compound; space group; system; theory; theoretical least direct gap [eV]; measured
NaSc(SeO3)2; Pnma; -; PBE0; 6.29; optical gap = 5.5 eV (298 K, UV-vis diffuse reflectance)
CdI2-type ZrSe2; -; after r2SCAN+rVV10 structural relaxation; PBE0; 2.45; smallest direct gap = 1.61 eV